## V2CuS4 in Imm2, at 20 GPa
r²SCAN results
volumetric mass density: 4.979 g/cc
⟨d$_{NN}$⟩: 2.271 Å
minimum first-shell coordination distance d$_{min}$ of S: 2.264 Å
longest center-to-vertex distance in the S coordination polyhedron: 2.303 Å
change in cell volume: -23.03 %
experiment: V2CuS4 (spinel, Fd-3m) at ambient pressure: density = 4.12 g/cm³ (X-ray density)

## lonsdaleite elemental silicon, (11$\bar{2}$0)-plane biaxial strain: +2%
GGA-PBEsol results
remark: without LO-TO splitting
highest phonon wavenumber at q = 0 (without LO–TO splitting): 493 1/cm
experiment: unstrained Si (4-layer polytype, P63/mmc): highest zone-centre phonon = 516 cm⁻¹ (powder, Raman at room temperature)

## Rb$_2$SrOsO$_6$ in No. 225
r2SCAN+D3(BJ) results
average electron effective mass: 0.87 m0

## Ca$_2$SbI in No. 166
SCAN+rVV10 results
hole conductivity effective mass (directional harmonic mean): 0.512 m0